compound & symmetry & functional & atomic volume [Å³/atom] & experiment \\
\hline
vacancy-ordered double perovskite Cs$_2$SnCl$_6$ & Fm$\bar{3}$m, No. 225 & optB88-vdW & 31 & volume 30.78 Å³/atom (diffraction) \\